Computed values

As measured, Ga0.6Al0.4As (alloy, F-43m) has a band gap of 1.92 eV (film, 296 K, band-edge photoluminescence peak energy, composition by AES). When ordered Ga$_{0.6}$Al$_{0.4}$As (R3m) is calculated with HSE06, the computed band gap is 1.78 eV.

We ran MACE-MPA-0 (machine-learned potential) on In5ScN6 (Pmm2) (on the lattice of In5AlN6) (remark: without LO-TO splitting) and found that its maximum zone-center phonon frequency (no LO-TO splitting) is 625 cm-1.

As measured, CdTe (F-43m) has a volume of 34.01 Å³/atom (diffraction). We ran SCAN on wurtzite cadmium telluride (P6$_3$mc) and found that its mean atomic volume is 34.8 Å³/atom.

When wurtzite beryllium selenide is calculated with SevenNet-0 (machine-learned potential), the elastic stiffness c44 is 33.56 GPa.